Computed values

| Crystal | Symmetry | Case | measured | Theory | Remark | Highest Γ-point phonon frequency [cm-1] |
|---|---|---|---|---|---|---|
| Ga$_{3}$AlPSb$_{3}$ | #8 | +2% biaxial strain in the (010) plane, other dimensions held | - | PBEsol | without LO-TO splitting | 360 |
| D03 Cu$_{3}$Al | - | +1% biaxial strain in the (111) plane | - | LDA | without LO-TO splitting | 330 |
| Sr$_{2}$SeTe | #166 | - | - | PBEsol | without LO-TO splitting | 157 |
| CuAgHgSnSe$_{2}$Te$_{2}$ | #5 | - | - | PBEsol | without LO-TO splitting | 201 |
| NbTi3Sb2P2 | P3m1 | - | - | r2SCAN | without LO-TO splitting | 413 |
| LiTlI$_{2}$ | #63 | - | - | SevenNet-l3i5 (machine-learned potential) | without LO-TO splitting | 286 |
| NiPtAl$_{2}$ | #123 | +0.8% uniaxial strain along [001] | - | r2SCAN | without LO-TO splitting | 344 |
| HfZrNb$_{2}$V$_{4}$Ge$_{4}$ | #107 | - | - | PET-OMat-S (machine-learned potential) | without LO-TO splitting | 303 |
| AlSnO$_{3}$ | #162 | - | - | PBEsol | without LO-TO splitting | 738 |
| Sr$_{3}$S$_{2}$Se | #164 | - | - | PBEsol | without LO-TO splitting | 254 |
| TaNO | #12 | - | TaNO (P21/c): highest zone-centre phonon = 835 cm⁻¹ (powder, Raman at ambient conditions) | PBEsol | without LO-TO splitting | 953 |
| Ag$_{3}$Ga | #221 | - | - | PET-OMAD-S (machine-learned potential) | without LO-TO splitting | 172 |